AlB2-type titanium diboride
functional: BLYP
volume: 9 Å3/atom
measured: volume 8.55 Å³/atom (diffraction)

wurtzite ZnO (P63mc), +2.4% biaxial strain in the (0001) plane
functional: PBE+D3(BJ)
volume: 12 Å3/atom
measured: unstrained ZnO (P63mc): volume 11.80 Å³/atom (diffraction)

rock salt calcium monotelluride (Fm-3m, no. 225), under 8 GPa
functional: LDA
volume: 26 Å3/atom
measured: CaTe (Fm-3m) at ambient pressure: volume 31.93 Å³/atom (diffraction)

body-centered cubic niobium metal
functional: PBE
volume: 18 Å3/atom
measured: volume 17.98 Å³/atom (diffraction)

AgBr (F-43m)
functional: MACE-MPA-0 (machine-learned potential)
volume: 32 Å3/atom
measured: AgBr (Fm-3m): volume 24.04 Å³/atom (diffraction)

tetragonal HgAl2Te4 (I-4, no. 82)
functional: PBEsol
volume: 32 Å3/atom

rock-salt KCl (Fm-3m), at 8 GPa
functional: LDA
volume: 23 Å3/atom
measured: KCl (Fm-3m) at ambient pressure: volume 31.08 Å³/atom (298 K, diffraction)

Heusler LiAg2Sn (Fm-3m, no. 225)
functional: PBEsol
volume: 18 Å3/atom
measured: volume 17.90 Å³/atom (293 K, diffraction)

zinc-blende SiGe (F-43m), -2.4% biaxial strain in the (001) plane
functional: PBEsol
volume: 21 Å3/atom

zinc blende cadmium(II) selenide (F-43m, no. 216)
functional: LDA
volume: 28 Å3/atom
measured: CdSe (P63mc): volume 28.05 Å³/atom (diffraction)

rock salt zirconium monocarbide, -1.5% (001) biaxial strain
functional: PBEsol
volume: 12 Å3/atom
measured: unstrained ZrC (Fm-3m): volume 12.98 Å³/atom (298 K, diffraction)

ferroselite (iron diselenide), uniaxial strain ε = +2% along [001]
functional: PET-OMat-S (machine-learned potential)
volume: 17 Å3/atom
measured: unstrained FeSe2 (Pnnm): volume 16.48 Å³/atom (50 K, diffraction)

ThCr2Si2-type BaPd2As2
functional: optB86b-vdW
volume: 21 Å3/atom

HfTiNbN3 (I4mm)
functional: PBEsol
volume: 10 Å3/atom

layered LiRhO2, -2% (0001) biaxial strain
functional: PET-OMAD-S (machine-learned potential)
volume: 9 Å3/atom

hexagonal ScAuC (P63mc, no. 186)
functional: revPBE
volume: 16 Å3/atom

CaF2-type cobalt disilicide, under 2 GPa
functional: GFN1-xTB (tight binding)
volume: 14 Å3/atom
measured: CoSi2 (Fm-3m) at ambient pressure: volume 12.87 Å³/atom (diffraction)

rhombohedral CaCAs2 (R-3m, no. 166)
functional: PBEsol
volume: 29 Å3/atom

HgAl2S4 (I-4)
functional: LDA
volume: 21 Å3/atom
measured: volume 22.07 Å³/atom (diffraction)

rhombohedral SnSi3 (R3m, no. 160)
functional: PET-MAD-S 1.6 (machine-learned potential)
volume: 24 Å3/atom

tetragonal TiSi2C3 (I-4m2, no. 119), +3% (001) biaxial strain
functional: PBE
volume: 12 Å3/atom

rutile-type ruthenium oxide, uniaxial strain ε = -0.5% along [001]
functional: SevenNet-l3i5 (machine-learned potential)
volume: 11 Å3/atom
measured: unstrained RuO2 (P42/mnm): volume 10.46 Å³/atom (diffraction)

face-centered cubic iridium, -1.5% (001) biaxial strain
functional: r²SCAN
volume: 14 Å3/atom
measured: unstrained Ir (Fm-3m): volume 14.15 Å³/atom (diffraction)

tetragonal Nb2Fe2SbAs (P-4m2, no. 115)
functional: revTPSS
volume: 16 Å3/atom

tetragonal WTaNb2C4 (P4/mmm, no. 123)
functional: PBEsol
volume: 11 Å3/atom

rock-salt TiN (Fm-3m)
functional: optB88-vdW
volume: 10 Å3/atom
measured: volume 9.51 Å³/atom (diffraction)

orthorhombic Li5Mg3 (Cmmm, no. 65)
functional: LDA
volume: 19 Å3/atom

CaMg2Sb2 (P-3m1), -1% biaxial strain in the (0001) plane
functional: PBEsol
volume: 27 Å3/atom
measured: unstrained CaMg2Sb2 (P-3m1): volume 28.51 Å³/atom (diffraction)

TaVC2 (R3m)
functional: r²SCAN
volume: 13 Å3/atom

hexagonal lanthanum(III) chloride, -4.5% (0001) biaxial strain
functional: PBEsol
volume: 24 Å3/atom

c-boron nitride
functional: SCAN
volume: 6 Å3/atom
measured: volume 5.91 Å³/atom (diffraction)

tetragonal MoRuN (P4/nmm, no. 129)
functional: r²SCAN
volume: 11 Å3/atom